- V10MnCuSi4 (I-42m, no. 121), pressure: 5 GPa: PBEsol density of states within about 0.4 eV of the Fermi level 0.734 states/eV per atom
- BaSrPbF6 (Imm2, no. 44), uniaxial strain ε = +2% along [100]: r2SCAN energy relative to the unstrained cell 1.350 meV/atom, uniaxial stress, positive in tension 1.451 GPa
- Mg2LuSbO6 (R3): SevenNet-0 (machine-learned potential) (remark: without LO-TO splitting) highest zone-center phonon frequency 675 cm⁻¹
- CsHI2 (I4/mcm, no. 140), uniaxial strain ε = -0.5% along [100]: PBEsol mean electron effective mass 0.71 electron masses
- SrMoFeP2 (I-4m2, no. 119), 120° spiral spin structure: PBEsol net magnetic moment 0.00 μB per atom
- YSbO4 (I41/amd): r2SCAN elastic Debye temperature 420.4 K
- CaI2 (Pnma): PBEsol computed smallest direct gap 3.477 eV
- WRu (P4/nmm, no. 129): r2SCAN density of states within about 0.2 eV of the Fermi level 1.075 states/eV per atom, mean Fermi velocity 4.150 10⁵ m/s
- Al4GeO4 (Cmc21, no. 36): HSE06+BSE median energy of the optical transitions 6.501 eV
- Pb5CdSe3Te3 (P3m1), -4.5% biaxial strain in the (11-20) plane: HSE06 mean electron effective mass 0.18 electron masses
- Ag2ZnO4 (Fd-3m, no. 227): PBEsol formation energy -0.26 eV per atom
- indium oxide (In2O3) (C2/m, no. 12), (001)-plane biaxial strain: +3%, cell clamped out of plane: HSE06 computed smallest direct gap 1.902 eV [measured: unstrained In2O3 (Ia-3): band gap = 2.6 eV]
- NbMo3SSe7 (P3m1, no. 156), (0001) biaxial strain, ε = +1.6%: GFN1-xTB (tight binding) density of states within about 0.4 eV of the Fermi level 0.300 states/eV per atom
- TiCo2Al5 (P2/m, no. 10): LDA density of states within about 0.2 eV of the Fermi level 0.623 states/eV per atom
- VFe5S8 (Pm, no. 6), (001)-plane biaxial strain: -2.4%, cell clamped out of plane: r2SCAN density of states within about 0.4 eV of the Fermi level 0.611 states/eV per atom, energy relative to the unstrained cell 12.30 meV/atom, mean in-plane stress, positive in tension -5.571 GPa
- Ni5Co2Cu4 (Cm): r2SCAN net magnetic moment 0.61 μB per atom
- Co2Pt2Ni (Imm2, no. 44): EAM (force field) shear modulus (Hill average) 55.61 GPa, Young's modulus (Hill average) 152.8 GPa, Poisson's ratio (Hill average) 0.374, longitudinal speed of sound in a polycrystal 4.280 km/s, transverse speed of sound in a polycrystal 1.921 km/s, elastic Debye temperature 278.1 K
- C4H6O (C2/c): HSE06+D3(BJ) volume 8.8 Å³ per atom [measured: volume = 9.19 Å³/atom (200 K, diffraction)]
- C4Cl3CoO4Ge (R3, no. 146): LDA+U (remark: doubtful) hole mass (harmonic mean over directions) 8.890 m_e
- Mg8SSe7 (P3m1, no. 156), (0001) biaxial strain, ε = -4.5%: rev-vdW-DF2 computed smallest direct gap 2.527 eV
- Zr4MoN4 (I4/m, no. 87): PBEsol density of states within about 0.2 eV of the Fermi level 0.239 states/eV per atom
- TaRuPd4 (F-43m, no. 216): HISS net magnetic moment 0.33 μB per atom
- Al2BiSbO8 (Immm, no. 71): r2SCAN volume 10.7 Å³ per atom
- Ta4AuC2As (P-6m2), +0.8% biaxial strain in the (0001) plane: r2SCAN strain normal to the (0001) plane -0.650 %